Computed values

- Pt2Cu2Al (I4/mmm), on the lattice of Co2Cu2Al: DFT-PBEsol (remark: without LO-TO splitting) highest Γ-point phonon frequency 443 1/cm
- HgGeS (P3m1), +2.4% biaxial strain in the (0001) plane, other dimensions held: r²SCAN+rVV10 (remark: without LO-TO splitting) highest Γ-point phonon frequency 363 1/cm
- ordered SrRu₂Si₁.₅Ge₀.₅ (Amm2, No. 38): DFT-PBEsol (remark: without LO-TO splitting) highest Γ-point phonon frequency 410 1/cm
- ZnB₂GeO₆ (R3̄, No. 148): DFT (r2SCAN) (remark: without LO-TO splitting) highest Γ-point phonon frequency 1248 1/cm
- V₂Au (C2/m, No. 12), uniaxial strain ∥ [001]: -2.4%, transverse dimensions constant: DFT (r2SCAN) (remark: without LO-TO splitting) highest Γ-point phonon frequency 318 1/cm
- MoIr₂ (Cmcm, No. 63): DFT-PBEsol (remark: without LO-TO splitting) highest Γ-point phonon frequency 244 1/cm
- rutile vanadium dioxide, [110] axis strained uniaxially by +1%: PET-OMat-S (machine-learned potential) (remark: without LO-TO splitting) highest Γ-point phonon frequency 761 1/cm [experiment: unstrained VO2 (low-temperature phase, P21/c): highest zone-centre phonon = 710 cm⁻¹ (infrared-active, E perpendicular to a_m, infrared spectroscopy)]
- BaAg₂SiS₂Te₂ (C2, No. 5), +2.4% biaxial strain in (001), no Poisson relaxation: DFT-PBEsol (remark: without LO-TO splitting) highest Γ-point phonon frequency 507 1/cm
- K2NbBiO6 (Fm-3m): PET-OMAD-S (machine-learned potential) (remark: without LO-TO splitting) highest Γ-point phonon frequency 787 1/cm
- In5N2PAs2 (Cm): PET-OMat-S (machine-learned potential) (remark: without LO-TO splitting) highest Γ-point phonon frequency 471 1/cm
- Hf₃Si₃N₈ (R3̄m, No. 166): MACE-MPA-0 (machine-learned potential) (remark: without LO-TO splitting) highest Γ-point phonon frequency 826 1/cm
- Cs₂MgSiTe₄ (I4̄2m, No. 121): PET-OMat-S (machine-learned potential) (remark: without LO-TO splitting) highest Γ-point phonon frequency 345 1/cm
- Ba₂Sb (Fm3̄m, No. 225): PET-OMAD-S (machine-learned potential) (remark: without LO-TO splitting) highest Γ-point phonon frequency 107 1/cm
- Cd2Ag3 (Immm), -4.5% uniaxial strain along [001], other dimensions held: DFT-PBEsol (remark: without LO-TO splitting) highest Γ-point phonon frequency 166 1/cm
- RuCu₃Al₄ (P4/mmm, No. 123): DFT-PBEsol (remark: without LO-TO splitting) highest Γ-point phonon frequency 415 1/cm
- metacinnabar (mercuric sulfide), under biaxial strain of +3% in the (001) plane: PET-OMAD-S+D3(BJ) (machine-learned potential) (remark: without LO-TO splitting) highest Γ-point phonon frequency 188 1/cm [experiment: HgS (F-43m): highest zone-centre phonon = 177 cm⁻¹ (film, optical spectra)]
- CaMgPd2Ga2 (P-3m1): GAM (remark: doubtful: it relaxed to a cell whose proportions differ from the given one's by over 8%; without LO-TO splitting) highest Γ-point phonon frequency 253 1/cm
- ordered Sn₂.₅Si₁.₅Pb (R3m, No. 160): DFT (r2SCAN) (remark: without LO-TO splitting) highest Γ-point phonon frequency 406 1/cm
- rutile SnO2 (P42/mnm), +0.75% biaxial strain in the (100) plane: DFT-PBEsol (remark: without LO-TO splitting) highest Γ-point phonon frequency 727 1/cm [experiment: unstrained SnO2 (rutile, P42/mnm): highest zone-centre phonon = 776 cm⁻¹ (B2g Raman)]
- ordered In₀.₇₅Ga₀.₂₅P₀.₂₅Sb₀.₇₅ (Pm, No. 6): DFT (LDA) (remark: without LO-TO splitting) highest Γ-point phonon frequency 292 1/cm
- ordered Zr₁.₅Ti₁.₅C₂ (C2, No. 5): PET-OMAD-S (machine-learned potential) (remark: without LO-TO splitting) highest Γ-point phonon frequency 667 1/cm
- ordered Cd₀.₅Zn₀.₅PbAs₂ (I4̄, No. 82), lattice fixed to that of CdZnPb₂Sb₄: DFT (r2SCAN) (remark: without LO-TO splitting) highest Γ-point phonon frequency 149 1/cm
- SrHfP₂O₈ (P3̄m1, No. 164): PET-OMat-S (machine-learned potential) (remark: without LO-TO splitting) highest Γ-point phonon frequency 1166 1/cm
- Rb₂SiH₆ (Fm3̄m, No. 225): DFT (LDA) (remark: without LO-TO splitting) highest Γ-point phonon frequency 1744 1/cm [experiment: highest zone-centre phonon = 1742 cm⁻¹ (powder, Raman)]